Simulation summary

Q: What does GFN1-xTB (tight binding) give for In4GaAlN6 in P3m1?
A: The volume is 15.7 Å³/atom.

Q: What does PBE give for β-MoGe2 ((001) plane strained biaxially by +1%)?
A: The volume is 15.6 Å³/atom.
Experimentally, unstrained MoGe2 (Pnma) has a volume of 15.65 Å³/atom (diffraction).